Calculated properties

We ran r²SCAN+rVV10 on MgSO4·H2O (space group C2/c) and found that its shear modulus of elasticity is 32 GPa and its elastic modulus (E) is 81 GPa.

We ran DFT (r2SCAN) on Cu2CdSnSe3S (space group Cm) and found that its total magnetic moment per atom is 0.00 μ_B/atom.

We ran hybrid DFT (HSE06) on BaMg2Cl6 (space group P-31m) and found that its calculated VBM–CBM gap is 6.85 eV.

We ran PBEsol+DMFT at 600 K with a fixed double counting on Mn2Co3Al (space group Cmmm) and found that its magnetic-ion contribution to the states at the poorer edge of the DMFT gap (0 if there is no gap or a wide band sets it) is 0.00 %.

We ran r²SCAN+U on monoclinic LiFeMoO4Cl (space group P21/m) and found that its bulk modulus B0 is 58 GPa.

When cubic AuSb (space group Fm-3m) is calculated with DFT (r2SCAN), the total magnetic moment per atom is 0.00 μ_B/atom.

When Rb2SrBe2H8 (space group R-3m) is calculated with DFT (r2SCAN), the first-stage gravimetric H2 release capacity is 0.71 %.

We ran DFT (r2SCAN) on the (001) surface of IrSb2 (space group P21/c) and found that its γ_surf is 1.09 J/m^2.

We ran DFT (r2SCAN) on tetragonal CaSc2H7 (space group I4/mmm) and found that its bulk modulus B0 is 82 GPa.

When orthorhombic SrGeSe2 (space group Pmc21) is calculated with r²SCAN+rVV10, the bulk modulus B0 is 43 GPa.

We ran DFT (r2SCAN) on a (0001)-oriented hexagonal ZrPdPb surface (space group P63/mmc) and found that its vacuum work function is 3.49 eV.

We ran DFT (r2SCAN) on tetragonal Ni6AlSn (space group P4/mmm) and found that its ΔEf is -0.27 eV per atom.

When a (0 1 1)-oriented orthorhombic MnGa2F6 surface (space group Pnma) is calculated with r²SCAN+U, the γ_surf is 0.38 J/m^2.

We ran DFT (r2SCAN) on WTc2Si (space group Fm-3m) and found that its ΔEf is -0.32 eV per atom.

When trigonal CaSb4Te7 (space group P-3m1) is calculated with diffusion Monte Carlo on cohesion (with LDA's fixed nodes, against r²SCAN), the ΔE_coh (DMC − DFT) is 0.10 eV per atom.

We ran DFT (r2SCAN) on Th3P4-type La3Se4 and found that its mass per unit volume is 6.45 g/cm3, its decomposition energy (negative if stable) is 18 meV/atom, its cohesion energy is 5.44 eV per atom and its DOS(EF) is 0.97 per eV per atom.

When a (1 0 2)-oriented beta-manganese monoboride surface is calculated with DFT (r2SCAN), the vacuum work function is 4.60 eV.

We ran hybrid DFT (HSE06) on cubic Ca3SbN (space group Pm-3m) and found that its calculated Eg (direct) is 1.09 eV.

We ran a photovoltaic cell's simulation (drift-diffusion, with HSE06's gap and AMSET on r²SCAN's bands) on orthorhombic ordered Hg0.25Zn0.75Te (space group Pmn21) and found that its photovoltaic efficiency η under lamplight is 16.7 %, its fill factor under lamp illumination is 70 %, its short-circuit current per unit incident power under lamp illumination is 466 mA/W and its open-circuit voltage (VOC) under the lamp is 0.51 V.

When SrCa2MgSi2O8 (space group P-3) is calculated with DFT (r2SCAN), the shear modulus of elasticity is 66 GPa and the elastic modulus (E) is 166 GPa.

When a (0 1 3)-oriented orthorhombic LiPrSb surface (space group Pnma) is calculated with DFT (r2SCAN) (remark: perhaps lowered by a distortion), the γ_surf is 0.80 J/m^2.

When rhombohedral ZnGaAsS (space group R3m) is calculated with a photovoltaic cell's simulation (drift-diffusion, with HSE06's gap and AMSET on r²SCAN's bands), the power conversion efficiency under 450 nm laser illumination is 47.5 %, the PV cell fill factor under monochromatic laser light at 450 nm is 88 %, the short-circuit current density Jsc normalized to laser irradiance at 450 nm is 361 mA/W and the PV cell open circuit voltage under laser light (λ = 450 nm) is 1.50 V.

When orthorhombic K2LiFeO3 (space group Cmme) is calculated with DFT (r2SCAN), the total magnetic moment per atom is 0.00 μ_B/atom.

When RuAsP (space group P2/m) is calculated with DFT (r2SCAN), the bulk modulus B0 is 179 GPa.

We ran DFT (r2SCAN) on hexagonal Dy2IrGa3 (space group P63/mmc) and found that its ΔEf is -0.84 eV per atom.

When orthorhombic Hf2Co7 (space group Fmmm) is calculated with DFT (r2SCAN), the mass per unit volume is 11.05 g/cm3, the decomposition energy (negative if stable) is 23 meV/atom, the cohesion energy is 5.29 eV per atom and the DOS(EF) is 0.92 per eV per atom.

In experiments on PdSn (Pnma), the volume is 18.74 Å³/atom (diffraction). We ran DFT (r2SCAN) on PdSn (space group Pnma) and found that its average volume per atom is 19.5 Å³/atom.

We ran DFT (r2SCAN) on monoclinic BaMgF4 (barium magnesium fluoride) (space group C2/c) and found that its ΔEf is -3.95 eV per atom.

We ran DFT (r2SCAN) on a (1 1 -2)-oriented monoclinic TiV5 surface (space group C2/m) and found that its γ_surf is 2.28 J/m^2.

When Sn3Se3S (space group P21/m) is calculated with DFT (r2SCAN), the first-step mass loss due to Se release is 6.3 %.

When a (0001)-oriented rhombohedral ordered Mg0.5Zn0.5TiO3 surface (space group R3) is calculated with DFT (r2SCAN), the γ_surf is 0.99 J/m^2.

We ran hybrid DFT (HSE06) on rhombohedral LiGeCl3 (space group R3c) and found that its calculated Eg (direct) is 4.93 eV.